C30H34 (P-1): calculated and measured properties

Volume
- calculated, r2SCAN+rVV10: 8.45 Å³/atom
- measured: 9.25 Å³/atom (293 K, diffraction)
- measured: 9.24 Å³/atom (296 K, diffraction)